HSE06 hybrid DFT predicts that CdHgTe2(11-20) surface (No. 156) (thickness t = 9.2 Å) has a computed smallest direct gap of 1.888 eV. SevenNet-0 (machine-learned potential) gives the (100) surface of β-SbO2 (C2/c) (8.7 Å film) a surface energy of 0.88 J/m2. Experiment gives unstrained TaSiAs (P4/nmm) a = 3.499, c = 7.857 Å (diffraction). DFT (PBEsol) predicts that TaSiAs (P4/nmm) (under +1% of biaxial strain in the (001) plane) has a lattice constant a of 3.516 Å and a lattice constant c of 7.804 Å. DFT (PBE) gives a two-dimensional (2D) nanosheet of GaS a highest zone-centre vibration of the computed cell of 357.7 cm⁻¹. PW91 predicts that Te substituting for P (site 2 of 4) in In3Ga2P4As (Cm) (1 in 12) (remark: doubtful: it includes the strain energy of another functional's geometry) has a substitution energy of 0.27 eV. PBE+U gives BiCuSeO(100) surface (No. 129) (thickness t = 4.0 Å) (remark: doubtful: it includes the strain energy of another functional's geometry) a surface energy of 0.35 J/m2. CHGNet 0.3.0 (machine-learned potential) gives LaYO3(11-20) surface (No. 156) (thickness t = 5.7 Å) a surface energy of 0.97 J/m2. DFT (PBE) gives a neutral Si vacancy (site 8 of 9) in GeSi3 (P3m1) (36-atom cell) a mean outward shift of the defect site's first shell of neighbours of -0.215 Å and a largest shift of a host atom of 0.506 Å. PBE+D3(BJ) gives a neutral vacant sulfur site (VS) (site 5 of 6) in WMo2S6 (No. 8) (27-atom supercell, elemental reference states) a formation energy of 3.24 eV. DFT (PBE) gives ThSi2-type BaGe2 (I41/amd) a density of states within about 0.2 eV of the Fermi level of 0.366 states/eV per atom. DFT-LDA predicts that Ca3BN3(110) surface (No. 123) (thickness t = 5.1 Å) (remark: doubtful: it includes the strain energy of another functional's geometry) has a surface energy of 0.79 J/m2. AM05 gives In3PAsSb(100) surface (No. 44) (thickness t = 8.6 Å) (remark: doubtful: it includes the strain energy of another functional's geometry) a surface energy of 0.43 J/m2.